InSe (C2/m): calculated and measured properties

Bulk modulus. Calculations give 25.76 GPa with rev-vdW-DF2, 27.17 GPa with r2SCAN+D3(BJ), 28.14 GPa with PET-MAD-S 1.6+D3(BJ) (machine-learned potential) and 25.5 GPa with r2SCAN+rVV10. Experiment gives 44 GPa (equation-of-state fit).